rigid-ion Morse (force field) predicts that BaZnO2 in Cmcm (-1% biaxial strain in the (001) plane) has a volume of 15 Å³/atom. Experimentally, unstrained BaZnO2 (P3121) has a volume of 16.84 Å³/atom (diffraction).

r2SCAN+rVV10 predicts that ordered HfPtSe3.5Te0.5 in P3m1, no. 156 (remark: without LO-TO splitting) has a highest zone-center phonon of 231 cm-1.